DFT results

Formula; Symmetry; System; observed; Functional; Atomic volume [Å3/atom]
pyrite-type PbO2; Pa-3; -; PbO2 (P42/mnm): volume 13.88 Å³/atom (diffraction); r²SCAN; 12.9
Mg2AsPSe6; R3; -; -; LDA; 22.9
InAl3P3Sb; P3m1; -; -; GGA-PBEsol; 23.7
Zn5Se4Te; I-4m2; -; -; r²SCAN; 23.8
Ba2SrWO6; C2/m; -; -; r²SCAN; 15.8
CuZnSn2Sb4; I-4; at 4.5 GPa; -; GGA-PBEsol; 27.8
Ga2B3As3Sb2; Imm2; -; -; r²SCAN; 18.9
8H-zinc(II) sulfide; -; -2.4% (10-10) biaxial strain; unstrained ZnS (8-layer polytype, P63mc): volume 19.71 Å³/atom (diffraction); HSE; 19.4
TaPt2Cu; Pmmm; -; -; EAM (force field); 14.6
half-Heusler ZrCoAs; -; +2.4% (001) biaxial strain; -; r²SCAN; 16.8
Cu3PSe4; P-43m; -; Cu3PSe4 (Pmn21): volume 20.39 Å³/atom (diffraction); GGA-PBEsol; 20.1
TiAu4; I4/m; +1.6% biaxial strain in the (110) plane; -; mBEEF; 16.7
indium(III) phosphide (InP); P42/mnm; -; InP (F-43m): volume 25.03 Å³/atom (diffraction); PET-OMAD-S (machine-learned potential); 26.8
C14 Be2W; P63/mmc; -; -; PET-OMAD-S (machine-learned potential); 10.3
VCoSi; F-43m; -; VCoSi (Pnma): volume 12.23 Å³/atom (293 K, diffraction); PET-OMat-S (machine-learned potential); 13.3
Cd2HgSeTe2; Cm; -; -; GGA-PBEsol; 32.2